r²SCAN+rVV10 gives NaTl2SbTe3 (space group P2_13, cubic) a magnetization M of 0.00 Bohr magnetons per atom. HSEsol predicts that KMg16Zn15Te31Br (space group Cm, monoclinic) has a cell volume per atom of 31.0 Å³/atom. r²SCAN gives ZnGa2SnN4 (space group I-4, tetragonal) a K0 of 174 GPa. r²SCAN+rVV10 gives the (0001) surface plane of CaY4Si3O13 (space group P-3, trigonal) an E_vac − E_VBM (semilocal DFT) of 5.88 eV and a depth of the conduction band minimum below the vacuum level in semilocal DFT of 0.39 eV. r²SCAN gives Al28SiC20 (space group C2/m, monoclinic) a mass per unit volume of 2.95 g/cc, a cohesive energy (E_coh) of 5.44 eV per atom and an electronic density of states at the Fermi level N(EF) of 0.019 per eV per atom. Experiment gives InSe (phase not stated) a band gap of 1.26 eV (bulk). Experiment gives InSe (rhombohedral, R3m) a smallest direct gap of 1.35 eV. HSE06 gives indium monoselenide (InSe) (space group R-3m, rhombohedral) a calculated smallest direct gap of 1.38 eV and a calculated fundamental gap including spin–orbit effects of 1.35 eV. r²SCAN predicts that Ta2Co3Ru (space group P6_3/mmc, hexagonal) has a shear modulus G of 66 GPa and an elastic modulus (E) of 180 GPa. r²SCAN gives Li4Zn3S5 (space group I-4m2, tetragonal) an E_f of -1.23 eV per atom. r²SCAN gives the (0001) surface plane of Sc9Zr10N20 (space group R-3m, rhombohedral) a vacuum work function of 6.74 eV. r²SCAN+rVV10 gives the (0001) surface plane of Mg2Nb2CSe2Cl2 (space group P-3m1, trigonal) a vacuum work function of 4.01 eV. r²SCAN+U gives barium nickelate (BaNiO3) (space group R-3m, rhombohedral) a highest magnetic moment on any atom of 1.41 μB, a magnetisation μ0M of 0.00 T, a Fermi-level spin polarization magnitude of 100 % and a FM stabilisation energy against the most favourable competing order of 6.3 meV per magnetic atom. r²SCAN+rVV10 gives hafnium pyrophosphate (HfP2O7) (space group P2_1/c, monoclinic) an E_f of -2.89 eV per atom. r²SCAN gives the (101) surface plane of CuMg2AlTe4 (space group I-4, tetragonal) a surface energy per unit area of 0.50 J/m2. r²SCAN+D4 gives the (015) surface plane of LiSbS2 (space group Pnma, orthorhombic) a surface energy per unit area of 0.38 J/m2. r²SCAN predicts that the (001) surface plane of lanthanum hafnate (La2Hf2O7) (space group P2_1, monoclinic) has an ionisation energy of 5.75 eV. r²SCAN predicts that SrCaGaTaO6 (space group Pc, monoclinic) has a magnetization M of 0.00 Bohr magnetons per atom. the study of doping limits (r²SCAN, against HSE06's band edges) predicts that K3Er2IrS6 (space group C2/m, monoclinic) has a p-type doping limit above the VBM of -0.63 eV and an n-type Fermi-level limit below EC of 1.13 eV. As measured, NiSeO3 (Pnma) has an ordered moment of 2.11 μB (for Ni, 2.3 K, neutron powder diffraction). r²SCAN+U+rVV10 predicts that NiSeO3 (space group Pnma) has a highest magnetic moment on any atom of 1.71 μB, a magnetisation μ0M of 0.00 T and a FM stabilisation energy against the most favourable competing order of -21 meV per magnetic atom. r²SCAN gives Lu2Pd2In (space group P4/mbm, tetragonal) a shear modulus G of 39 GPa and an elastic modulus (E) of 104 GPa. r²SCAN predicts that La3GaN (space group Cmcm, orthorhombic) (remark: the magnetic order is undecided) has a magnetization M of 0.17 Bohr magnetons per atom. the RPA on a reaction (on r²SCAN's orbitals) predicts that epsilon-tantalum nitride (space group P-62m, hexagonal) (reaction: release_N2) has a ΔE_RPA for N2 evolution of 4.19 eV per molecule. r²SCAN gives the (10-11) surface of Be19SiS19 (space group P3) (remark: may be polar) a surface energy per unit area of 0.83 J/m2. r²SCAN predicts that Hf8CN4 (space group R-3m, rhombohedral) has a magnetization M of 0.00 Bohr magnetons per atom. r²SCAN predicts that MgCrTi2N4 (space group I-4m2, tetragonal) has a magnetization M of 0.26 Bohr magnetons per atom.